DFT-PBE gives CuSbTe2 [R3m] (P = 4 GPa) a DOS near E_F (about ±0.2 eV) of 0.546 states/eV per atom and an avg. Fermi velocity v_F of 6.727 10⁵ m/s.
DFT-PBEsol predicts that ordered MgS0.5Se0.5 [R-3m] (ε_biax = -1.2% in the (11-20) plane) has a lowest optical phonon frequency at Γ (imaginary shown as negative) of 138.4 cm-1.
PBE+D3(BJ) gives GaAuSSe [Cm] (ε_biax = +0.5% in the (001) plane) (remark: doubtful) a DOS near E_F (about ±0.2 eV) of 0.227 states/eV per atom.
Stillinger-Weber (force field) gives 15R-ZnS [R3m] (P = 12 GPa) a volume per atom of 18 Å³ per atom. Experiment gives ZnS (15-layer polytype, R3m) at ambient pressure a volume of 19.85 Å³/atom (diffraction).
HSE06@PBE gives SnZr2HfO8 [Amm2] a computed minimum direct energy gap of 4.649 eV.
DFT-PBE predicts that InAlGa2O6 [R3] (ε_biax = -1% in the (0001) plane) has a length of lattice vector a of 5.092 Å, a cell length c of 13.75 Å, a density of 6.087 g/cm³, a nearest-neighbor distance averaged over all atoms of 1.943 Å, a shortest Ga–neighbor distance in the first coordination shell of 1.939 Å and a largest Ga–ligand distance in the first coordination shell of 2.114 Å.
DFT-r2SCAN predicts that chalcopyrite ZnGeP2 [I-42d] (-3% biaxial strain in the (001) plane) has a m_h* (harmonic average over directions) of 0.214 m_0, a strain energy per atom of 17.73 meV per atom and an average in-plane stress (tensile positive) of -4.832 GPa. As measured, unstrained ZnGeP2 (chalcopyrite, I-42d) has a hole mass of 0.5 m_e.
DFT-PBE gives dhcp Pd [P63/mmc] (ε_biax = +1% in the (0001) plane) a DOS near E_F (about ±0.2 eV) of 2.289 states/eV per atom, an avg. Fermi velocity v_F of 2.156 10⁵ m/s, a strain energy per atom of 2.508 meV per atom and an average in-plane stress (tensile positive) of 2.368 GPa.
rev-vdW-DF2 gives Sn2Ge2SeS2Te [Pm] (+1.6% strain applied along the [001] axis) a length of lattice vector a of 4.630 Å, a cell parameter along the b axis of 3.986 Å, a cell length c of 11.34 Å, a density of 5.184 g/cm³, a nearest-neighbor distance averaged over all atoms of 2.596 Å and a shortest Te–neighbor distance in the first coordination shell of 2.883 Å.
PBE+D3(BJ) predicts that ordered Cd0.5Hg0.5Cl2 [P-4m2] has an average electron effective mass of 0.30 m_0.
r2SCAN+D4 gives BaK2Si4 [Ima2] a volume per atom of 30 Å³ per atom.
DFT-PBE predicts that Ti2BaSrO6 [P4/mmm] (lattice parameters set to SrBaHf2O6 values) (remark: doubtful) has an average electron effective mass of 0.66 m_0.
DFT-PBEsol predicts that CdCo4O5 [Cm] has a computed band gap E_g of 0.0 eV.
DFT-HSE06 predicts that an ultrathin sheet of MoSSe (remark: doubtful) has an electron affinity χ of 3.4 eV.
r2SCAN+rVV10 gives C15 Fe2Zr a net spin moment of 1.1 Bohr magnetons per atom. As measured, it has a net moment of 1.15 μB/atom (at 4.2 K, from the saturation magnetisation, on a single crystal).
PET-OMat-S (machine-learned potential) gives zincblende BN (P = 4.5 GPa) a volume per atom of 6 Å³ per atom. When BN (F-43m) at ambient pressure is measured, the volume is 5.91 Å³/atom (diffraction).
DFT-PBEsol predicts that Ga2O3 [R-3] (-2.4% strain applied along the [0001] axis) has a strain energy per atom of 4.105 meV per atom and an applied uniaxial stress (σ > 0 for tension) of -5.382 GPa.
rigid-ion Morse (force field) predicts that rutile GeO2 (-1.5% strain applied along the [001] axis) has a strain energy per atom of 3.217 meV per atom and an applied uniaxial stress (σ > 0 for tension) of -7.396 GPa.
DFT-r2SCAN gives pyrite CuS2 a length of lattice vector a of 5.784 Å, a density of 4.383 g/cm³, a nearest-neighbor distance averaged over all atoms of 2.159 Å, a shortest Cu–neighbor distance in the first coordination shell of 2.453 Å and a largest Cu–ligand distance in the first coordination shell of 2.453 Å. In experiments on CuS2 (Pa-3), a = 5.79 Å (cubic, synthesised at high pressure) and the density is 4.24 g/cm³ (pyrite type).
MACE-MPA-0 (machine-learned potential) predicts that Co2Ag [I4/mmm] (-3.6% biaxial strain in the (001) plane) has a volume per atom of 13 Å³ per atom.
GFN1-xTB (tight binding) predicts that TiS2 [P-3m1] (remark: doubtful: it relaxed to a cell whose proportions differ from the given one's by over 8%; without LO-TO splitting) has a highest optical phonon frequency at Γ of 312 cm-1.
SevenNet-0 (machine-learned potential) predicts that Pt3Zn3Sn2 [Pm] (+1.6% uniaxial strain along [010], other dimensions held) has a strain energy per atom of 1.654 meV per atom and an applied uniaxial stress (σ > 0 for tension) of 1.713 GPa.
DFT-PBE gives ordered MoAs0.5P0.5 [P-6m2] (remark: doubtful: it includes the strain energy of another functional's geometry) a formation energy of -0.4 eV per atom.
DFT-PBE predicts that Pt2SSe [P-6m2] (remark: without LO-TO splitting) has a highest optical phonon frequency at Γ of 164 cm-1.